Cu3Co3S8 (R-3m)
functional: r²SCAN
formation energy: -0.4 eV per atom

As1 Cs1 K1 (R-3m, No. 166)
functional: r2SCAN+rVV10
formation energy: -0.5 eV per atom

Na4Ca4Mn8Sn3Sb5 (Pmm2)
functional: r²SCAN
formation energy: -0.5 eV per atom

IrPt (R-3m)
functional: r²SCAN
formation energy: 0.0 eV per atom

Ca2 H1 Pd6 (Fm-3m, No. 225)
functional: r²SCAN
formation energy: -0.5 eV per atom

In1 Mo1 O6 Sc1 (Pbcn, No. 60)
functional: r2SCANh
formation energy: -2.5 eV per atom

Ba1 P1 Rb1 (P6<sub>3</sub>/mmc, No. 194)
functional: r2SCAN+rVV10
formation energy: -0.9 eV per atom

Mg4CuAg3Sb4 (I-42m)
functional: r²SCAN
formation energy: -0.3 eV per atom

O4 Ta1 V1 (Pmm2, No. 25)
functional: r2SCAN+U
formation energy: -2.9 eV per atom

Ba1 La4 O6 (Cmcm, No. 63)
functional: r²SCAN
formation energy: -3.2 eV per atom

Al10 Cu1 Ni2 Zn2 (Amm2, No. 38)
functional: GGA-PBEsol
formation energy: -0.2 eV per atom

FeNiAl2 (Pmmm)
functional: r²SCAN
formation energy: -0.4 eV per atom
lab value: AlFe0.5Ni0.5 (alloy, Pm-3m): formation enthalpy = -89 kJ/mol (high-temperature direct synthesis calorimetry)

Ge2 Pd1 Y1 (Cmcm, No. 63)
functional: r2SCAN+rVV10
formation energy: -0.8 eV per atom

alpha-Ti<sub>2</sub>O<sub>3</sub>
functional: r2SCANh
formation energy: -3.2 eV per atom
lab value: formation enthalpy = -1520.8 kJ/mol, or -3.1525 eV/atom (298 K)

Si2(CN2)N2 (Cmc21)
functional: r2SCAN+rVV10
formation energy: -0.8 eV per atom

Co2 I3 N5 Ti10 (P-4m2, No. 115)
functional: GGA-PBEsol
formation energy: -1.1 eV per atom

As1 Cu1 P1 Sc1 Zn1 (P3m1, No. 156)
functional: r²SCAN
formation energy: -0.8 eV per atom

Fe2Se3S (P21)
functional: r2SCAN+rVV10
formation energy: -0.4 eV per atom

La3 Mg2 O14 Sb3 (R-3m, No. 166)
functional: r²SCAN
formation energy: -2.7 eV per atom

B4 Mg1 Y1 (Cmmm, No. 65)
functional: r²SCAN
formation energy: -0.5 eV per atom

Mo1 Os3 Si4 (R3, No. 146)
functional: r²SCAN
formation energy: -0.4 eV per atom

Hf1 N4 O1 Ta2 (Cmcm, No. 63)
functional: r²SCAN
formation energy: -1.8 eV per atom

H6 Na2 Pd1 (Fm-3m, No. 225)
functional: HSEsol
formation energy: -0.3 eV per atom

Al1 Bi1 Mg2 Te2 (P3m1, No. 156)
functional: r2SCAN+rVV10
formation energy: -0.6 eV per atom